We ran Stillinger-Weber (force field) on ZnS (zinc monosulfide) [P3m1, #156] ((10-10)-plane biaxial strain: +2%) and found that its volume is 20.1 Å³/atom. Measurements on unstrained ZnS (16-layer polytype, P63mc) find a volume of 19.78 Å³/atom (diffraction).
We ran PBEsol on AgBa2LiP2 [P-6m2, #187] and found that its volume is 24.8 Å³/atom.
When ordered CdSi0.5Ge0.5PBi [C2, #5] is calculated with HISS, the volume is 26.7 Å³/atom.
We ran PBEsol on Ga2InBSb4 [Pm, #6] and found that its volume is 27.0 Å³/atom.